{"formula": "(0 2 1)-oriented Zr3TaC4 surface", "sg": "Cmmm", "case": "slab: large", "xc": "RPBE", "ΔE_H (RPBE) [eV]": -0.16}
{"formula": "BaZn3Al2", "sg": "Cmcm", "xc": "r²SCAN", "elastic shear modulus [GPa]": 40, "E [GPa]": 97}
{"formula": "SbAsO3", "sg": "Cc", "xc": "r2SCAN+rVV10", "average volume per atom [A^3/atom]": 16.8, "lab value": "SbAsO3 (P21/c): volume = 16.22 Å³/atom (diffraction)"}
{"formula": "PrTaO4", "sg": "P21/c", "xc": "HSE06", "remark": "4f levels left out", "computed min. direct gap [eV]": 5.29}
{"formula": "LiCd2InS4", "sg": "P2/m", "xc": "r²SCAN", "E_form [eV atom⁻¹]": -0.89}
{"formula": "Sn3As2O", "sg": "Cm", "xc": "r²SCAN", "magnetic moment [μB/atom]": 0.00}
{"formula": "YZrAl", "sg": "I4/mmm", "xc": "r²SCAN", "crystal density [g/cm³]": 4.60, "signed distance to the hull of all other phases (positive above) [meV/atom]": 73, "cohesive energy per atom [eV atom⁻¹]": 4.78, "N(E_F) [per eV per atom]": 0.83}
{"formula": "CaAs2O6", "sg": "P63/mcm", "xc": "r²SCAN", "E_form [eV atom⁻¹]": -1.93}
{"formula": "Zr2OsAl3", "sg": "P63/mmc", "xc": "r²SCAN", "mean E_vac for a set of vacancies [eV]": 2.34}
{"formula": "Ag8Cu8Al16GeS31", "sg": "Cm", "xc": "r2SCANh", "computed band gap in the presence of spin-orbit coupling [eV]": 2.12, "crystal density [g/cm³]": 3.76, "signed distance to the hull of all other phases (positive above) [meV/atom]": 72}
{"formula": "CsThSbTe", "sg": "R3m", "xc": "r2SCAN+rVV10", "E_form [eV atom⁻¹]": -1.20}
{"formula": "PtBe3", "sg": "I4/mmm", "xc": "HSE06", "computed energy gap [eV]": 0.00}
{"formula": "RbY21Ni14Si14Cl14", "sg": "R-3", "xc": "r2SCAN+rVV10", "crystal density [g/cm³]": 4.10, "signed distance to the hull of all other phases (positive above) [meV/atom]": -42, "cohesive energy per atom [eV atom⁻¹]": 5.28, "N(E_F) [per eV per atom]": 0.26}
{"formula": "Pt2B", "sg": "P-3m1", "xc": "r2SCAN+rVV10", "bulk modulus [GPa]": 237}
{"formula": "RaTi4O3N3", "sg": "I4/mmm", "xc": "r²SCAN", "E_form [eV atom⁻¹]": -2.51}
{"formula": "Mn2Rh2Sb", "sg": "P4/nmm", "xc": "PBEsol", "maximum local moment m_max [Bohr magnetons]": 3.53, "μ_0M_s [T]": 0.00, "modulus of the electron spin polarization P(E_F) [%]": 0.00, "energy advantage of parallel spin alignment over the best alternative arrangement [meV per magnetic atom]": -115}
{"formula": "(1 0 0)-oriented NiSn3 surface", "sg": "Cmce", "xc": "the study of adsorption in HSE06 (starting from r2SCAN's structures)", "HSE06 ΔE_ads(H) [eV]": 0.31}
{"formula": "MnTiV4O14", "sg": "R-3", "xc": "r2SCAN+U", "magnetic moment [μB/atom]": 0.00}
{"formula": "Mo2O5F2", "sg": "P1", "case": "(001) surface", "xc": "r2SCAN+U+rVV10", "surface energy per unit area [J/m2]": 0.17}
{"formula": "Ir5Ge", "sg": "C2/m", "xc": "r²SCAN", "elastic shear modulus [GPa]": 94, "E [GPa]": 257}
{"formula": "BaRuGe", "sg": "P4/nmm", "xc": "r2SCAN+rVV10", "bulk modulus [GPa]": 32}
{"formula": "Ca2MgMoO6", "sg": "P21/c", "xc": "r2SCAN, harmonic", "min. optical phonon freq. at Γ (DFT-r2SCAN, neg. if imag.) [cm^-1]": 106, "r2SCAN frequency of the highest-lying Γ phonon before the LO-TO correction [cm^-1]": 801, "ω_min at cell-doubling q-points (r2SCAN, negative if imaginary) [cm^-1]": 85, "softest unstable phonon frequency calculated with the r2SCAN functional (negative, or 0 if there is none) [cm^-1]": 0, "maximum phonon wavenumber at the r2SCAN level [cm^-1]": 802, "⟨ω_ph⟩ (r2SCAN) [cm^-1]": 358}
{"formula": "W7N8", "sg": "P63/mmc", "xc": "r²SCAN", "crystal density [g/cm³]": 14.82, "cohesive energy per atom [eV atom⁻¹]": 6.66, "N(E_F) [per eV per atom]": 0.409}
{"formula": "(1 0 0)-oriented HoPd2Ge surface", "sg": "Pnma", "xc": "r²SCAN", "surface energy per unit area [J/m2]": 1.47}
{"formula": "MgZnSbN3", "sg": "Cmc21", "xc": "r2SCAN+rVV10", "crystal density [g/cm³]": 5.36, "cohesive energy per atom [eV atom⁻¹]": 3.72}
{"formula": "(0 1 0)-oriented Cr2Mn2SiB4 surface", "sg": "Immm", "xc": "r²SCAN", "electron work function [eV]": 4.80}
{"formula": "(10-14)-oriented Y2RuIr3 surface", "sg": "R-3m", "xc": "r²SCAN", "surface energy per unit area [J/m2]": 2.20}
{"formula": "CuVO4", "sg": "Imma", "xc": "r2SCAN+U+rVV10", "E_form [eV atom⁻¹]": -1.50}
{"formula": "(0 1 0)-oriented ordered Hf0.5Ti1.5N surface", "sg": "Amm2", "xc": "RPA, on RPBE's structures", "ΔE_ads of CO at the RPA level [eV]": -2.12}
{"formula": "Y4Sc3S8", "sg": "C2/m", "xc": "r²SCAN", "bulk modulus [GPa]": 88}
{"formula": "(0 0 1)-oriented Ba3SrSn2RuO10 surface", "sg": "P4/nmm", "xc": "r²SCAN", "r2SCAN molecular adsorption energy of H2O [eV]": -0.80}
{"formula": "Zr3S4", "sg": "Cmmm", "xc": "r²SCAN", "computed energy gap [eV]": 0.00}